Simulation summary

* Pb4CdSTe4 (space group Cm), neutral Te-on-Pb antisite (site 2 of 4), 30-atom cell: HSE06@PBE calculated maximum gap around the Fermi energy 0.829 eV, calculated gap between the highest occupied and lowest unoccupied levels 0.829 eV
* monoclinic yttrium tantalate (YTaO4) (space group P2_1): LAK (remark: doubtful: it includes the strain energy of another functional's geometry) E_form -3.55 eV per atom [expt.: YTaO4 (M' monoclinic, P2/c): formation enthalpy = -2067 kJ/mol (powder, 298 K, oxide melt solution calorimetry with literature oxide enthalpies)]
* trigonal InAlSb2 (space group P3m1), (11-20) slab, 8.9 Å thick film: MACE-MPA-0 (machine-learned potential) surface energy σ 0.38 J m-2
* wurtzite ZnSe (space group P63mc), (10-10) surface, 10.3 Å film: DFT (LDA) electron affinity 4.06 eV [expt.: ZnSe (F-43m): electron affinity = 4.09 eV (300 K)]
* alpha-lithium gallium oxide (space group R-3m), (11-20) slab, 5.8 Å thick film: DFT-PBE calculated direct gap E_g,dir 2.651 eV [expt.: bulk LiGaO2 (Pna21): band gap = 5.2 eV]
* monoclinic WMoO4 (space group Cm), two-dimensional structure, 1 layer thick: HSE06@PBE calculated energy gap 1.94 eV
* trigonal CdMgZn2S4 (space group P3m1), neutral vacancy on the zinc sublattice (site 1 of 2), 32 atoms per supercell, pure elements as reference: DFT-PBEsol E_form 4.17 eV
* orthorhombic ZrTiN (space group Cmmm): DFT-PBE bulk modulus B_0 186 GPa
* monoclinic Ti5NbN6 (space group C2/m), (100) slab, 13.5 Å thick film: DFT-PBEsol average DOS within approximately ±0.2 eV of the Fermi level 0.395 states/eV per atom
* monoclinic CdMg2O3 (space group Cm): DFT-PBE average distance from Mg to its 4 nearest neighbors 2.010 angstrom
* FeAl2O4 (space group Fd-3m), neutral Fe vacancy, 28-atom cell: DFT-PBE (remark: doubtful: the average over energy may be far from the value at the Fermi level itself, and can even change the other way) average DOS within approximately ±0.4 eV of the Fermi level 0.190 states/eV per atom, spin polarization near the Fermi level -44.85 %
* GaAlAsSb (space group P3m1), (11-20) surface, 6.3 Å film: WC calculated direct gap E_g,dir 0.862 eV
* rhombohedral PdCoOSe (space group R3m): DFT-PBE a-axis lattice constant 3.173 angstrom, c-axis lattice parameter 20.00 angstrom, density 7.437 g/cc, average nearest-neighbor distance 2.086 angstrom, minimum interatomic distance 2.010 angstrom
* trigonal AgCuAl3 (space group P3m1), (11-20) slab, 6.4 Å thick film: PET-MAD-S 1.6 (machine-learned potential) surface energy σ 1.03 J m-2
* trigonal Ge7Si5 (space group P3m1), phosphorus-on-silicon substitution (site 4 of 5), 1 out of 15: DFT-PBE ΔE_sub 0.30 eV
* HfZrVN3 (space group P3m1), F substituting for N (next to 3 V and 3 Zr), 16.7% F: DFT-PBE (remark: doubtful) ΔV_atom/V_atom 17.84 %
* SrZn2N2 (space group P-3m1), (11-20) surface, 3.6 Å film: DFT-PBE surface energy σ 0.90 J m-2
* monoclinic SnGe7Si2 (space group Cm), neutral germanium on the tin site, 40 atoms per supercell, pure elements as reference: SCAN (remark: doubtful: it includes the strain energy of another functional's geometry) E_form -0.43 eV
* 2H graphite (carbon): rev-vdW-DF2 a-axis lattice constant 2.466 angstrom, c-axis lattice parameter 6.608 angstrom [expt.: a = 2.46, c = 6.69 Å (graphite, 293 K)]
* orthorhombic C3Si5 (space group Amm2): DFT-r2SCAN average DOS within approximately ±0.4 eV of the Fermi level 0.091 states/eV per atom
* orthorhombic FeCo2NiB2 (space group Fmm2), (110) slab, 3.6 Å thick film: DFT-PBEsol average nearest-neighbor distance 1.958 angstrom, film thickness t from the outermost nuclear positions 2.368 angstrom, minimum interatomic distance 1.827 angstrom
* TiFe, (110) thin film, approximately 12 Å thick, with Zn on the outermost Fe sites: AM05 average DOS within approximately ±0.2 eV of the Fermi level 0.793 states/eV per atom
* orthorhombic B5N2P3 (space group Imm2): PBE+D3(BJ) (remark: doubtful: it includes the strain energy of another functional's geometry) E_form -0.41 eV per atom
* monoclinic Li2ScAg2 (space group C2/m), (110) slab, 10.4 Å thick film: revPBE (remark: doubtful: it includes the strain energy of another functional's geometry) surface energy σ 0.79 J m-2